Calculated properties

Calculations on monoclinic Cu₂MgS₅Y₂ (C2/m) with r²SCAN+rVV10 yield an E_form of -1.6 eV atom⁻¹. With r2SCAN meta-GGA, we obtain for ScRuSn2 (Cmce) a volume of 20 Å^3/atom. With r²SCAN+U, we obtain for trigonal Ag₇AlF₂₇Fe₃Mg₇O₃ (P3) a magnetization allowing for noncollinear spins of 0.00 T and an energy of the FM state above the lowest magnetic order (collinear or noncollinear) of 241 meV per magnetic atom. Calculations on monoclinic GeN₆Ti₂W (Cc) with r2SCAN meta-GGA yield a volume of 11 Å^3/atom. With r2SCAN meta-GGA, we obtain for triclinic AlS₆Ti₃ (P1̄) a largest atomic magnetic moment of 0.72 μ_B, a saturation magnetization of 0.00 T and a FM stabilisation energy against the most favourable competing order of -16 meV per magnetic atom. With r²SCAN+U, we obtain for tetragonal copper(II) oxide (P4₂/m) a volume of 10 Å^3/atom. In the lab, CuO (C2/c) shows a volume of 10.13 Å³/atom (diffraction). With r²SCAN+rVV10, we obtain for Cs2ErInBr2Cl4 (P4/mnc) a crystal density of 4.02 g/cc and an energy above the convex hull of competing phases of 36 meV/atom. Calculations on trigonal AlNaTe₂ (P3₁21) with HSE06 hybrid DFT yield a calculated band gap of 2.9 eV. With r2SCAN meta-GGA, we obtain for orthorhombic CoPd₂Se₂ (Ibam) a volume of 16 Å^3/atom. Calculations on trigonal BiSSb (P3m1) with r²SCAN+rVV10 yield a volume of 29 Å^3/atom. With r²SCAN+U+rVV10, we obtain for monoclinic Nb₂O₇V (P2₁/c) a calculated min. direct gap of 0.65 eV. With r2SCAN meta-GGA, we obtain for monoclinic Au₂F₃Ta (C2/c) a volume of 16 Å^3/atom.